First-principles data

compound  system  expt.  method  remark  result
ScInNb2S4Se4  sheet  -  r2SCAN meta-GGA  doubtful  ionization energy 5.66 eV
WZ InP  -  InP (F-43m): Poisson's ratio = 0.292 (isotropic average of measured elastic constants), longitudinal speed of sound = 5.16 km/s, transverse speed of sound = 3.08 km/s; InP (cubic, F-43m): Debye temperature = 420 K (300 K); InP (sphalerite, F-43m): Knoop hardness = 535 kgf/mm² (H15 load)  GFN1-xTB (tight binding)  -  C44 20.20 GPa; polycrystalline Poisson's ratio ν (Hill average) 0.333; Vickers hardness predicted by an empirical model 3.834 GPa; v_L (polycrystal) 4.735 km s⁻¹; transverse elastic wave velocity in the polycrystal 2.367 km s⁻¹; Debye temperature (elastic) 264.5 K